Calculated properties

Sc2CuZn (Fm-3m) was studied in r²SCAN, where its nearest neighbours (Sc–Cu) equals 2.85 Å and its nearest neighbours (Sc–Zn) equals 2.85 Å. SnGaNi14 (P4/mmm) was studied in r²SCAN, where its mean Bader basin volume (Ni) equals 11.0 Å³, its mean Bader basin volume (Ga) equals 11.4 Å³ and its mean Bader basin volume (Sn) equals 14.2 Å³. Li4Y3SbS8 (R-3m) was studied in r²SCAN, where its mean Bader basin volume (Li) equals 4.0 Å³, its mean Bader basin volume (Y) equals 14.2 Å³, its mean Bader basin volume (Sb) equals 19.2 Å³ and its mean Bader basin volume (S) equals 31.2 Å³. Zn6IrSr2 (P-3m1) was studied in r²SCAN, where its interband ε2 (0.5 eV) equals 103, its interband ε2 (0.75 eV) equals 68, its interband ε2 (1 eV) equals 39, its interband ε2 (1.25 eV) equals 29, its interband ε2 (1.5 eV) equals 22 and its interband ε2 (2 eV) equals 17. Within r²SCAN, WGdO4I (C2/m) is found to have a hole mass (along c) of 0.23 m_e and a hole mass (normal to the bc plane) of 25 m_e. AgCu2Pd4 (R-3m) was studied in r²SCAN, where its nearest neighbours (Pd–Cu) equals 2.61 Å and its nearest neighbours (Ag–Ag) equals 2.75 Å. SnY6P2Te3 (C2/m) was studied in r2SCAN+rVV10, where its interband ε2 (3 eV) equals 7.7 and its interband ε2 (5 eV) equals 9.5. CuCNH2S2 (P2_12_12_1) was studied in r²SCAN, where its gap slope with pressure equals -27.7 meV/GPa, its calculated gap slope with log volume equals 0.81 eV, its calculated least direct gap slope with log volume equals 0.72 eV and its hydrostatic bulk modulus equals 29.1 GPa. InNbRu2 (P4/mmm) was studied in r²SCAN, where its mean Bader basin volume (Ru) equals 18.2 Å³, its mean Bader basin volume (Nb) equals 12.5 Å³ and its mean Bader basin volume (In) equals 15.6 Å³. Within r2SCAN+rVV10, NaBNH5 (Pbca) is found to have a volume of 9 Å³ per atom. As measured, it has a volume of 9.50 Å³/atom (173 K, diffraction). Hg3(BF4)2 (R-3m) was studied in HSE06, where its calculated band gap equals 0.0 eV. Within r²SCAN, ZnZr2Sb (P2_1/m) is found to have an absorption of a small sphere in water (400 to 700 nm) of 14 μm²/μm³ and an absorption of a small sphere in water (700 to 1350 nm) of 6.3 μm²/μm³. Zn4Sc (I4/mmm) was studied in r²SCAN, where its calculated band gap equals 0.0 eV. Fe5Si2B (I4/mcm) was studied in r²SCAN, where its electrons per atom (filled shells, Fe 3d) equals 6.9, its band centre from the Fermi level (filled shells, Fe 3d) equals -2.74 eV, its electrons per atom (filled shells, Si 3p) equals 3.1, its band centre from the Fermi level (filled shells, Si 3p) equals -4.66 eV, its electrons per atom (filled shells, B 2p) equals 2.7 and its band centre from the Fermi level (filled shells, B 2p) equals -4.66 eV. C16H19N2Sb (P-1) was studied in r2SCAN+rVV10, where its electron density of states mass equals 8.5 m_e, its effective density of conduction states at 300 K equals 6.2e+20 per cm³, its distance to the next conduction band equals 0.94 eV, its hole mass equals 12 m_e, its hole density of states mass equals 9.1 m_e and its effective density of valence states at 300 K equals 6.9e+20 per cm³. Within r²SCAN, Hf6C (P-31m) is found to have a mean Bader charge (Hf) of 0.39 e and a mean Bader charge (C) of -2.35 e. Within r2SCAN+U, IrPtNiO6 (P-31c) is found to have a formation energy of -0.8 eV per atom. PuPbLiCl6 (P-31c) was studied in r2SCAN+U, where its sizes of spin moments (with spin-orbit coupling, Pu) equals 4.56 μB and its net spin moment (with spin-orbit coupling) equals 4.85 μB per formula unit. La2Ir4Ge3As (P-4m2) was studied in r²SCAN, where its states at the Fermi level per eV per atom of its element (As 4p) equals 0.13. Within r2SCAN+rVV10, MnTeS (P2/m) is found to have a site moments (Te) of -0.20 μB and a site moments (S) of -0.12 μB. BaSrZnP2 (Cmc21) was studied in r2SCAN+rVV10, where its elastic constant (C11) equals 107 GPa, its elastic constant (C12) equals 34.4 GPa, its elastic constant (C13) equals 29.8 GPa, its elastic constant (C22) equals 84.4 GPa, its elastic constant (C23) equals 39.0 GPa and its elastic constant (C33) equals 56.8 GPa. Within r2SCAN+rVV10, Bi2PtCs5 (R-3m) is found to have a mean Bader charge (Cs) of 0.65 e, a mean Bader charge (Pt) of -1.03 e and a mean Bader charge (Bi) of -1.11 e. MnCs6Te4 (P6_3mc) was studied in r2SCAN+rVV10, where its electrons per atom (filled shells, Cs 5p) equals 6.0, its band centre from the valence band top (filled shells, Cs 5p) equals -8.82 eV, its electrons per atom (filled shells, Mn 3d) equals 5.4, its band centre from the valence band top (filled shells, Mn 3d) equals -2.63 eV, its electrons per atom (filled shells, Te 5s) equals 1.8 and its band centre from the valence band top (filled shells, Te 5s) equals -9.56 eV. Within r2SCAN+rVV10, U2BaCs2Se7 (I4/mmm) is found to have a nearest neighbours (U–Se) of 2.59 Å, a nearest neighbours (Cs–Se) of 3.63 Å and a nearest neighbours (Ba–Se) of 3.66 Å.